ScZrP2 (R-3m) by optB88-vdW (remark: without LO-TO splitting) => ω_max(Γ) 350 cm^-1
tetragonal LaIr5Al2 (I4/mmm), in the LaPt5Al2 lattice by PET-OMat-S (machine-learned potential) (remark: without LO-TO splitting) => ω_max(Γ) 326 cm^-1
In3GaSb2As2 (P3m1) by PBEsol (remark: without LO-TO splitting) => ω_max(Γ) 234 cm^-1
ZnHgPb2O6 (R3) by SevenNet-l3i5+D3(BJ) (machine-learned potential) (remark: without LO-TO splitting) => ω_max(Γ) 535 cm^-1
Nb2CSb MAX phase (P6_3/mmc) by SevenNet-0 (machine-learned potential) (remark: without LO-TO splitting) => ω_max(Γ) 498 cm^-1
orthorhombic Mo2Al (Fmmm) by PBEsol (remark: without LO-TO splitting) => ω_max(Γ) 348 cm^-1
tetragonal ZrRu4Ga3 (P4/mmm) by MACE-MPA-0 (machine-learned potential) (remark: without LO-TO splitting) => ω_max(Γ) 224 cm^-1
rhombohedral Sc2In2S (R-3m), -1.5% uniaxial strain parallel to [11-20] by r2SCAN (remark: without LO-TO splitting) => ω_max(Γ) 363 cm^-1
orthorhombic Cd2MgSe2Te (Immm) by SevenNet-0 (machine-learned potential) (remark: without LO-TO splitting) => ω_max(Γ) 179 cm^-1
In2AlP2As (I-4m2), +1.6% biaxial strain in the (001) plane, other dimensions held by PET-OMAD-S+D3(BJ) (machine-learned potential) (remark: without LO-TO splitting) => ω_max(Γ) 390 cm^-1
Zn3Sc2Os (P4/mmm) by SevenNet-0 (machine-learned potential) (remark: without LO-TO splitting) => ω_max(Γ) 257 cm^-1
2H-NbSe2 (P6_3/mmc), (0001) biaxial strain, ε = +1.5% by LDA (remark: without LO-TO splitting) => ω_max(Γ) 291 cm^-1
SbPO4 (Cmcm) by LDA (remark: without LO-TO splitting) => ω_max(Γ) 1051 cm^-1; vs measured: SbPO4 (monoclinic layered, P21/m): highest zone-centre phonon 1053 cm⁻¹ (powder, 300 K, Raman scattering)
MgZrTeO6 (P312), +1% biaxial strain in the (11-20) plane by PBEsol (remark: without LO-TO splitting) => ω_max(Γ) 648 cm^-1
K2TlAsI6 (R3) by r2SCAN (remark: without LO-TO splitting) => ω_max(Γ) 130 cm^-1
tetragonal AlAs (P4_2/mnm) by PET-OMAD-S (machine-learned potential) (remark: without LO-TO splitting) => ω_max(Γ) 370 cm^-1; vs measured: AlAs (zinc blende, F-43m): highest zone-centre phonon 363 cm⁻¹ (Raman)